According to GGA-PBEsol, Pt5Mn (P4/mmm) (remark: not the ground state) has a bulk modulus of 244 GPa.
According to HSE, ZnFeO2 (Pmmm) (remark: doubtful) has a calculated band gap of 1.15 eV.
At the HSE level, HfMoO5 (Amm2) (2 GPa) (remark: doubtful) shows a calculated smallest direct gap of 0.462 eV.
According to GGA-PBEsol, Sr2LuInTe4 (Imma) (ordered, space group C2/m, 62% unlike pairs) has a formation energy of -1.23 eV per atom.
According to DFT-LDA, MgAuSb (F-43m) (biaxially strained by +2% in the (001) plane) has a lowest optical phonon at the zone centre (negative if imaginary) of 121.9 cm⁻¹.
According to vdW-DF2, rhombohedral BiAlO3 (biaxially strained by +2% in the (10-10) plane) has a calculated band gap of 3.10 eV.
According to vdW-DF-C09, C8H18N2Se4 (C2/m) has a calculated band gap of 1.39 eV.
According to TPSS, SrCd2As2 (P-3m1) (-0.8% uniaxial strain along [0001]) has a volume of 26.0 Å³ per atom.
According to SevenNet-0 (machine-learned potential), Ti4N3 (I4/mmm) (remark: without LO-TO splitting) has a highest zone-center phonon of 616 cm⁻¹.
According to r2SCAN+SOC, CeRuSbO (P4/nmm) (cell parameters taken from CeRuAsO) has a density of states within about 0.2 eV of the Fermi level of 0.781 states/eV per atom, a largest spin moment on one atom of 0.590 μB and a largest orbital moment on one atom, in size of 0.264 μB.
According to DFT-LDA, ScAl3N4 (R3m) (-1.5% biaxial strain in the (11-20) plane) has a hole mass (harmonic mean over directions) of 1.082 m_e.
According to rVV10, C16H16N2S4 (P-1) has a calculated band gap of 1.75 eV.
According to MACE-MPA-0+D3(BJ) (machine-learned potential), CuV2O6 (P-1) (+2% [001] uniaxial strain) has a volume of 12.5 Å³ per atom.
According to r²SCAN, Ta9Ir (C2/m) (-2% [010] uniaxial strain) has a density of states within about 0.2 eV of the Fermi level of 0.870 states/eV per atom, an energy relative to the unstrained cell of 4.108 meV/atom and a uniaxial stress, positive in tension of -3.548 GPa.
At the vdW-DF-C09 level, ZnHgSSe (P3m1) (biaxially strained by -1.5% in the (10-10) plane) shows a lowest optical phonon at the zone centre (negative if imaginary) of 18.55 cm⁻¹.
According to HSE, CaSnN2 (P4/nmm) (cell parameters taken from CaZrN2) has an onset of strong absorption (10 per μm) of 3.450 eV, a reflectance at 589 nm of 18.04 %, a refractive index at 589 nm of 2.477, an extinction coefficient at 589 nm of 0.004, a refractive index at 193 nm of 2.324 and an extinction coefficient at 193 nm of 1.174.
At the r2SCAN+rVV10 level, VPt2SSe5 (P3m1) (antiferromagnetic order between adjacent (0001) planes) shows a density of states within about 0.4 eV of the Fermi level of 0.390 states/eV per atom and a largest spin moment on one atom of 1.695 μB.
According to r²SCAN, BaVAsO6 (P-31c) has a hole mass (harmonic mean over directions) of 1.464 m_e and an energy relative to the P312 order of -0.140 meV/atom.
At the HSE level, CdHg2Zn2S5 (R3m) (at 2 GPa) shows a volume of 22.7 Å³ per atom.
At the HISS level, Sr2UCu2S5 (C2/m) (+2% [001] uniaxial strain) shows a largest spin moment on one atom of 1.881 μB.
According to GGA-PBEsol, pyrite PdSe2 (+2% [010] uniaxial strain) has a volume of 19.5 Å³ per atom. As measured, unstrained PdSe2 (Pbca) has a volume of 21.20 Å³/atom (diffraction).
At the r²SCAN level, Sr4Pd2Au (R-3m) shows a density of states within about 0.2 eV of the Fermi level of 0.533 states/eV per atom.
According to GGA-PBEsol, Pd2Sb (Cmc2_1) has a density of states within about 0.4 eV of the Fermi level of 0.288 states/eV per atom, a shear modulus (Hill average) of 45.27 GPa, a Young's modulus (Hill average) of 123.4 GPa, a Poisson's ratio (Hill average) of 0.363, a longitudinal speed of sound in a polycrystal of 4.418 km/s and a transverse speed of sound in a polycrystal of 2.046 km/s.
According to r2SCANh, Cd4ZnSe5 (I-4) has a calculated band gap of 1.66 eV.
At the PET-OMat-S (machine-learned potential) level, K2NbBr4I2 (I4/mmm) (remark: without LO-TO splitting) shows a highest zone-center phonon of 225 cm⁻¹.
According to GGA-PBEsol, InAlP2 (P3m1) (remark: without LO-TO splitting) has a highest zone-center phonon of 430 cm⁻¹.
At the r²SCAN level, Ag3PSe4 (P-43m) shows a volume of 25.2 Å³ per atom.
At the MACE-MPA-0 (machine-learned potential) level, NaErTe2 (R-3m) shows a bulk modulus of 29 GPa.
At the AM05 level, Ba2Cu2NiO2Se2 (I4/mmm) (remark: doubtful: it includes the strain energy of another functional's geometry) shows a formation energy of -1.22 eV per atom.
According to r²SCAN, La2PtCuAl4 (Amm2) (remark: without LO-TO splitting) has a highest zone-center phonon of 361 cm⁻¹.
At the PET-MAD-S 1.6 (machine-learned potential) level, W3MoO12 (I4mm) (-2% biaxial strain in the (110) plane) shows a volume of 13.6 Å³ per atom.
According to r²SCAN, AlScPt2Ga2 (P-3m1) has a density of 10.33 g/cm³, a mean distance to the nearest neighbour of 2.631 Å, a lattice constant a of 4.331 Å, a lattice constant c of 5.954 Å and a mean distance from the Al site to its 14 nearest neighbours of 2.879 Å.